Q: What does DFT (PBEsol) give for Fr6Se2IBr (P-6m2) (+1% (0001) biaxial strain)?
A: The total energy per atom referenced to zero strain is 0.436 meV atom⁻¹ and the average in-plane stress (σxx + σyy)/2 (tensile > 0) is 0.126 GPa.

Task: estimate the MACE-MPA-0 (machine-learned potential) result for HfSnO4 (Pmn21).
Answer: ΔEf -2.52 eV atom⁻¹

Task: estimate the HSE06 hybrid DFT result for CsKAuP (Ama2).
Answer: average electron effective mass 0.58 m_0

Q: What does HSE06 hybrid DFT give for SrLaS2F (P4/nmm) (remark: without LO-TO splitting)?
A: The ω_max(Γ) is 378 cm⁻¹.

Task: estimate the HISS result for TaPd (P4/nmm).
Answer: theoretical band gap 0.00 eV

Q: What does DFT (PBEsol) give for fluorite cadmium difluoride (uniaxial strain ε = -2.25% along [111])?
A: The atomic volume is 12.9 Å³ per atom.
Experiment gives unstrained CdF2 (Fm-3m) a volume of 13.03 Å³/atom (diffraction).

Q: What does PET-OMAD-S (machine-learned potential) give for ordered SnS0.25Te0.75 (R-3m)?
A: The atomic volume is 28.9 Å³ per atom.

Task: estimate the PET-MAD-S 1.6 (machine-learned potential) result for AgZn2AlSeS3 (Cm).
Answer: Voigt–Reuss–Hill shear modulus 24.42 GPa, Hill-averaged Young's modulus 65.26 GPa, largest normal-mode wavenumber at the simulation cell's Brillouin-zone center 430.9 cm⁻¹, E_mix (ref. AgZn2AlSe4 and AgZn2AlS4, both I-42m) 4.322 meV atom⁻¹, Poisson's ratio (Voigt–Reuss–Hill average) 0.336 and vL (polycrystal) 4.785 km s⁻¹

Task: estimate the PET-MAD-S 1.6 (machine-learned potential) result for Li3YSc2S3Te3 (P31m).
Answer: ΔEf -1.72 eV atom⁻¹

Q: What does SG4 give for NaCa4B3N6 (Im-3m)?
A: The ε(0) is 16.2.

Q: What does PET-OMAD-S (machine-learned potential) give for RbLiWO4 (I-4)?
A: The Voigt–Reuss–Hill shear modulus is 11.00 GPa, the Hill-averaged Young's modulus is 27.85 GPa, the C11 is 48.69 GPa, the C12 is 13.49 GPa, the C13 is 12.40 GPa and the C33 is 20.63 GPa.

Q: What does HSE12 give for Na2MnSnS4 (I-4) (in the unit cell of Na2MnSnSe4)?
A: The theoretical band gap is 2.97 eV.
In experiments on unstrained NaSn0.5Mn0.5S2 (alloy, trigonal, R-3m), the band gap is 0.7 eV.

Q: What does HSE06 hybrid DFT give for Mn5Fe (P-62m) (remark: without LO-TO splitting)?
A: The ω_max(Γ) is 276 cm⁻¹.

Q: What does PET-OMat-S+D3(BJ) (machine-learned potential) give for ScInAl2N4 (P-4m2) (at 15 GPa) (remark: without LO-TO splitting)?
A: The ω_max(Γ) is 790 cm⁻¹.

Task: estimate the PET-OMat-S (machine-learned potential) result for BaHfAs2 (P63/mmc).
Answer: atomic volume 26.8 Å³ per atom

Q: What does PET-OMAD-S (machine-learned potential) give for HgZn3Se3Te (R3m) (remark: without LO-TO splitting)?
A: The ω_max(Γ) is 229 cm⁻¹.

Q: What does HSE06 hybrid DFT give for ZrTiV4 (F-43m)?
A: The ΔEf is 0.13 eV atom⁻¹.

Q: What does DFT (PBEsol) give for L12 CrPd3 (uniaxial strain ε = -0.5% along [001])?
A: The atomic volume is 14.2 Å³ per atom.

Q: What does DD-r2SCANH give for GeBi2Te4 (R-3m)?
A: The theoretical band gap is 0.91 eV.
In experiments on it, the band gap is 0.19 eV (trigonal).

Q: What does DFT (PBEsol) give for silicon(IV) oxide (SiO2) (P21/c) (-2.4% (001) biaxial strain)?
A: The ε(0) is 4.2.
In experiments on unstrained SiO2 (amorphous, quartz glass), the static permittivity is 3.8.

Task: estimate the r2SCAN meta-GGA result for Na2SnTeO6 (R3) (uniaxial strain ε = +1% along [0001]).
Answer: atomic volume 13.1 Å³ per atom
Experiment gives unstrained Na2SnTeO6 (P21/c) a volume of 11.35 Å³/atom (diffraction).

Task: estimate the r2SCAN+SOC result for In5GaP2Bi4 (C2).
Answer: density of states within about 0.4 eV of the Fermi energy 0.095 states/eV per atom

Q: What does PET-OMat-S (machine-learned potential) give for VZr2Se6 (P-31m) (remark: doubtful: it includes the strain energy of another functional's geometry)?
A: The ΔEf is -1.08 eV atom⁻¹.

Q: What does optPBE-vdW give for LaLu2Ag (P4mm)?
A: The atomic volume is 28.5 Å³ per atom.